Computed values

[DFT (PBEsol)] GaPO₄ (gallium(III) phosphate) in Pnma, #62: volume = 10.6 Å³ per atom [experimental value: GaPO4 (P3121): volume 12.74 Å³/atom (293 K, diffraction)]